alpha-Li3AlH6: calculated and measured properties

### Highest zone-center phonon (calculated without LO-TO splitting)
| source | value | notes |
|---|---|---|
| DFT (PBEsol) | 1615 cm⁻¹ | calculated |
| DFT (r2SCAN) | 1665 cm⁻¹ | calculated |
| expt. | 1604 cm⁻¹ | Raman |

### Lattice constant a
| source | value | notes |
|---|---|---|
| DFT (r2SCAN) | 7.96 Å | calculated |
| DFT (PBEsol) | 7.943 Å | calculated |
| expt. | 8.071 Å | diffraction |

### Bulk modulus
| source | value | notes |
|---|---|---|
| r2SCAN+rVV10 | 38 GPa | calculated |
| DFT (r2SCAN) | 37 GPa | calculated |
| expt. | 32 GPa | powder, synchrotron X-ray diffraction in a diamond anvil cell |